Computed values

Mn3PdTe4 (C2/m), Cd substituting for Mn (next to 2 Mn and 6 Te), 1 in 12 by DFT-PBE → density of states within about 0.4 eV of the Fermi level 0.506 states/eV per atom, spin polarisation near the Fermi level 11.98 %, net spin moment of the cell 19.17 μB, largest spin moment on one atom 3.961 μB
trigonal AlAs$_2$Ga (P3m1, #156), neutral H at an interstitial site, 36-atom cell by DFT-PBEsol (remark: doubtful) → net spin moment of the cell 0.373 μB, largest spin moment on one atom 0.042 μB
2H-CSi (10$\bar{1}$0), 13.3 Å film, hydrogen-capped by DFT-PBE → computed smallest direct gap 2.960 eV [experiment: bulk CSi (cubic, F-43m): smallest direct gap 6.0 eV (300 K)]
hexagonal HfMoN$_2$ (11$\bar{2}$0) (P$\bar{6}$m2, #187), 8.8 Å film by DFT-r2SCAN → work function 4.12 eV
bcc Fe by DFT-r2SCAN → magnetic moment 2.66 μB/atom [experiment: saturation moment per atom 2.221 μB (0 K)]
hexagonal diamond Si (0001) (P6$_3$/mmc, #194), 9.5 Å film, hydrogen-capped by HSE06@PBE → computed band gap 1.49 eV [experiment: bulk Si (4-layer polytype, P63/mmc): band gap 1.2 eV (optical transmission)]
TiNbInC (P-6m2), (11-20) surface, 6.3 Å film by DFT-r2SCAN (remark: doubtful: it includes the strain energy of another functional's geometry) → surface energy 2.27 J/m2
L10 PdPt by LDA (VWN) → computed band gap 0.00 eV
AlTaTe4 (P2/m), sheet, 1 layer by DFT (LDA) → work function 5.17 eV
hexagonal LaSr (11$\bar{2}$0) (P$\bar{6}$m2, #187), 11.6 Å film by PBE+D3(BJ) (remark: doubtful: it includes the strain energy of another functional's geometry) → surface energy 0.71 J/m2
Pb3S2Se (P-3m1), (11-20) surface, 4.2 Å film by BLYP → computed band gap 1.65 eV
S$_8$SiSn$_3$, neutral S vacancy (site 2 of 3) in a sheet, 24-atom cell by DFT-PBEsol → height between the outermost atoms 3.236 Å, mean outward shift of the defect site's first shell of neighbours 0.091 Å, largest shift of a host atom 0.534 Å
monoclinic MgO$_3$Ti (C2/m, #12), neutral O vacancy (3-fold site), 30-atom cell, from the pure elements by BLYP (remark: doubtful: it includes the strain energy of another functional's geometry) → formation energy 6.32 eV
trigonal S$_2$Ti (P$\bar{3}$m1, #164), 2D form, 3 layers by PBE+D3(BJ) → work function 5.82 eV
tetragonal Ge$_2$HfNi$_2$Pd (P4mm, #99), neutral antisite Ni on the Ge sublattice (next to 4 Hf, 4 Ni and 1 Pd), 24-atom cell by DFT-PBEsol → mean outward shift of the defect site's first shell of neighbours -0.069 Å, largest shift of a host atom 0.165 Å
trigonal Ge$_3$La$_2$Ni$_3$PdZn$_3$ (P3m1, #156) by PET-OMat-S (machine-learned potential) → shear modulus (Hill average) 39.80 GPa, Young's modulus (Hill average) 104.6 GPa, highest zone-centre vibration of the computed cell 268.4 cm⁻¹, energy of mixing from La2Pd4Zn3Ge3 and La2Ni4Zn3Ge3 in the P6/mmm structure 9.017 meV/atom
InSb-I, neutral H at an interstitial site, 32-atom cell by DFT-PBEsol → largest shift of a host atom 0.511 Å
In5AlAs6 (P1), Pb substituting for In (site 2 of 5), 1 in 20 by DFT-r2SCAN → lattice constant a 4.278 Å, lattice constant b 8.562 Å, lattice constant c 9.586 Å, mean distance from the doped site to its 4 nearest neighbours 2.763 Å, change in volume per atom 1.143 %
orthorhombic MoNbS$_4$ (Pmma, #51), Ta on the Nb site, 1 in 4 by PBE+D3(BJ) → lattice constant a 11.88 Å, lattice constant b 3.231 Å, lattice constant c 5.603 Å, mean distance from the doped site to its 6 nearest neighbours 2.444 Å, change in volume per atom 0.230 %
Cd₄SSeTe₂ (R3m) by DFT-PBEsol → volume 30.2 Å³/atom
trigonal CdHgMgTe$_3$ (P3m1, #156), Ga on the Mg site, 1 in 4 by DFT-PBEsol (remark: doubtful: the moment doesn't fit the electron count, so bands are partly filled on this k-mesh) → net spin moment of the cell 0.555 μB, largest spin moment on one atom 0.114 μB
monoclinic CrO$_2$Pd (C2/m, #12), neutral O vacancy, 32-atom cell by DFT-r2SCAN → density of states within about 0.4 eV of the Fermi level 0.181 states/eV per atom, net spin moment of the cell 0.051 μB, largest spin moment on one atom 2.257 μB
Cs2Li2Br3Cl (P4mm) by DFT-PBEsol → electron effective mass 0.36 m_e
orthorhombic NbW (010) (Cmmm, #65), 18.2 Å film by DFT (LDA) → computed band gap 0.00 eV
monoclinic Al$_2$N$_5$Sc$_3$ (C2/m, #12), neutral antisite Al on the Sc sublattice (site 1 of 2), 30-atom cell by PBE0 → computed widest gap near the Fermi level 2.711 eV, computed gap between filled and empty levels 2.711 eV
monoclinic B$_2$Mo$_2$P$_2$TaW$_3$ (Pm, #6) by DFT-PBEsol → mean distance from Mo to its 4 nearest neighbours 2.345 Å, mean distance from Ta to its 4 nearest neighbours 2.343 Å
rhombohedral MgO$_3$Zr (11$\bar{2}$0) (R3c, #161), 8.0 Å film by DFT-PBEsol → electron affinity 2.72 eV
C15 Co$_2$Ti by DFT-PBE → density of states within about 0.4 eV of the Fermi level 1.391 states/eV per atom
monoclinic S$_8$Sn$_3$Zr (P2/m, #10), 2D form, 2 layers by PBE+D3(BJ) → electron affinity 5.86 eV
tetragonal AlCo$_3$Fe$_2$ (P4/mmm, #123) by DFT-PBE → magnetic moment 1.60 μB/atom
monoclinic CoGe (100), 11.6 Å film by SevenNet-l3i5 (machine-learned potential) → surface energy 1.60 J/m2
monoclinic MoO$_4$W (Cm, #8) by DFT (LDA) → computed band gap 0.76 eV